Calculations on BMg₃N₃ in P6₃/mmc with PET-OMat-S (machine-learned potential) yield a volume of 12.7 Å³/atom. Experimentally, it has a volume of 12.46 Å³/atom (diffraction). Calculations on β1-Ni₃Si (-1% biaxial strain in the (110) plane) with r2SCAN meta-GGA yield a density of 8.255 g/cm³, a mean distance to the nearest neighbour of 2.425 Å, a shortest distance from Si to its first shell of neighbours of 2.425 Å, a longest distance from Si to its first shell of neighbours of 2.469 Å and a strain normal to the (110) plane of 0.770 %. In experiments on unstrained Ni3Si (cubic, Pm-3m), the density is 7.9 g/cm³. Calculations on Mg₃Pd₄Ga₂ intermetallic in P-3m1 with r2SCAN meta-GGA yield a lattice constant a of 4.376 Å, a lattice constant c of 8.368 Å, a density of 7.635 g/cm³, a mean distance to the nearest neighbour of 2.668 Å, a shortest distance from Mg to its first shell of neighbours of 2.663 Å and a longest distance from Mg to its first shell of neighbours of 3.281 Å. Calculations on L12 Pt3Ag in Pm-3m with DFT (PBEsol) yield a formation energy of 0.03 eV/atom. With DFT (PBEsol), we obtain for Pb2Se3 in C2/c a volume of 26.9 Å³/atom. With rev-vdW-DF2, we obtain for Ga₂Ge₂S₅ in P-3m1 (-1.2% biaxial strain in the (0001) plane) a volume of 19.0 Å³/atom. Calculations on Au₂Sn₃Pb intermetallic in Pn-3m with DFT-LDA (remark: without LO-TO splitting) yield a highest zone-center phonon of 146 cm-1. With WC, we obtain for AsNdPRu₂ in I4mm (on the lattice of LaRu2AsP) a density of states within about 0.2 eV of the Fermi level of 3.264 states/eV per atom, a spin polarisation near the Fermi level of 84.36 % and a largest spin moment on one atom of 3.330 μB. With BEEF-vdW, we obtain for BiSb2Te4 in R-3m a formation energy of -0.09 eV/atom. With DFT (PBEsol), we obtain for yttrium ruthenium tin germanide (Y₃RuSn₃Ge₂) in P-62m (+0.75% uniaxial strain along [1-100]) a volume of 21.7 Å³/atom. Calculations on CLa₅Se₄ in I4 with r2SCAN meta-GGA yield a formation energy of -1.86 eV/atom. Calculations on Pb7STe6 in R-3m with PET-OMAD-S (machine-learned potential) yield a volume of 32.2 Å³/atom. Calculations on AsS₂ in C2/m (+2% uniaxial strain along [010], other dimensions held) with r²SCAN+D3(BJ) yield a hole mass (harmonic mean over directions) of 0.415 m_e, an energy relative to the unstrained cell of 2.445 meV/atom and a uniaxial stress, positive in tension of 1.780 GPa. With DFT (PBEsol), we obtain for Hg₃Se₄Te₂Zn₃ in Cm (-1.6% biaxial strain in the (100) plane) a volume of 27.0 Å³/atom. Calculations on V₅Pd intermetallic in P4/mmm with revTPSS yield a density of states within about 0.2 eV of the Fermi level of 1.111 states/eV per atom. With r²SCAN+SOC, we obtain for lutetium indium gallium nitride (Lu₄InGaN₂) in P-6m2 a formation energy of -1.23 eV/atom.